Experimentally, unstrained Sb2SeTe2 (R-3m) has a band gap of 0.34 eV (296 K, optical transmission). DFT (LDA) gives tetradymite-type Sb2SeTe2 ([0001] axis strained uniaxially by +1.2%) a calculated band gap of 0.00 eV.
DFT-PBEsol predicts that Ba2NbTiO6 (space group P4/mmm, #123) has a lattice constant a of 4.034 Å, a lattice constant c of 8.056 Å, a density of 6.478 g/cm³ and a mean distance to the nearest neighbour of 2.170 Å.
DFT-PBEsol predicts that ordered AuBr0.5I0.5 (space group R3m, #160) has a density of 8.048 g/cm³, a lattice constant c of 21.87 Å and a mean distance from the Au site to its 4 nearest neighbours of 2.721 Å.
DFT (LDA) gives Ni6BAs2 (space group P-62m, #189) a calculated band gap of 0.00 eV.
SevenNet-0+D3(BJ) (machine-learned potential) predicts that MgZnAl4O8 (space group F-43m, #216) (remark: without LO-TO splitting) has a highest zone-center phonon frequency of 748 cm-1.
DFT-PBE predicts that MnTi2SnO6 (space group R3, #146) ((0001)-plane biaxial strain: +1%) has a net magnetic moment of 0.50 μB/atom.
DFT-PBE predicts that RuNi2Si6 (space group P-3m1, #164) (+3% shear deformation between [11-20] and [1-100]) has a density of states within about 0.2 eV of the Fermi level of 0.263 states/eV per atom, an energy relative to the unstrained cell of 1.811 meV/atom and a shear stress of 1.393 GPa.
PET-OMat-S (machine-learned potential) predicts that CuCoNi2Al4 (space group Pmmm, #47) has a volume of 12.2 Å³/atom.
When unstrained La4Ti3O12 (R-3) is measured, the volume is 12.33 Å³/atom (diffraction). DFT-PBEsol gives La4Ti3O12 (space group R-3) (-2.25% biaxial strain in the (0001) plane) a volume of 11.7 Å³/atom.
Measurements on unstrained TiN (Fm-3m) find a volume of 9.51 Å³/atom (diffraction). DFT-PBEsol predicts that TiN ((111)-plane biaxial strain: +1.6%) has a volume of 9.5 Å³/atom.
Experimentally, unstrained Fe2S3O12 (R-3) has a volume of 12.77 Å³/atom (diffraction). MACE-MPA-0 (machine-learned potential) gives Fe2S3O12 (space group R-3, #148) ((0001)-plane biaxial strain: -2%) a volume of 13.3 Å³/atom.
revPBE gives BaFe2TiO6 (space group R3, #146) (remark: doubtful: it includes the strain energy of another functional's geometry) a formation energy of -1.86 eV/atom.
DFT-PBEsol predicts that Li4PCl (space group R-3m, #166) ((0001)-plane biaxial strain: -1.5%) has an energy relative to the unstrained cell of 2.378 meV/atom and a mean in-plane stress, positive in tension of -1.258 GPa.
PET-OMat-S (machine-learned potential) predicts that ZrNbSi2 (space group Pmc21, #26) has a volume of 16.6 Å³/atom.
r²SCAN+D3(BJ) gives SbB5P6 (space group Amm2, #38) (remark: doubtful: it includes the strain energy of another functional's geometry) a formation energy of 0.40 eV/atom.
DFT (LDA) predicts that Se (space group Pmma, #51) ((010)-plane biaxial strain: -0.75%) has a density of states within about 0.2 eV of the Fermi level of 0.485 states/eV per atom.
As measured, YAlO3 (P63/mmc) at ambient pressure has a volume of 12.34 Å³/atom (diffraction). DFT-PBEsol gives YAlO3 (space group R-3c, #167) (pressurized to 2.5 GPa) a volume of 9.9 Å³/atom.
PBE0@PBE gives yellow-phase CsPbI3 (remark: doubtful: the k-mesh, or the interpolation on it, may be too coarse) a calculated smallest direct gap of 3.912 eV.
DFT (LDA) gives Co3Ni3Sn4S4 (space group Cm, #8) a calculated band gap of 0.00 eV.
DFT-PBEsol predicts that ordered AlP0.5Sb0.5 (space group R3m, #160) ((0001)-plane biaxial strain: -0.8%) has a calculated band gap of 0.33 eV.
When Ti (Im-3m) is measured, the volume is 17.68 Å³/atom (298 K, diffraction). revPBE predicts that bcc Ti has a volume of 17.7 Å³/atom.
As measured, SiC (F-43m) has a volume of 10.35 Å³/atom (diffraction). DFT-PBEsol gives zinc-blende SiC a volume of 10.3 Å³/atom.
In the lab, LiNbO3 (R3c) shows a smallest direct gap of 4.12 eV (optical absorption). GW (G0W0@LDA) gives LiNbO3 (space group Amm2, #38) a calculated smallest direct gap of 5.095 eV.
GLLB-SC predicts that Hf3ZrO8 (space group Pmm2) (+2.25% biaxial strain in the (100) plane) has a hole mass (harmonic mean over directions) of 1.430 m_e.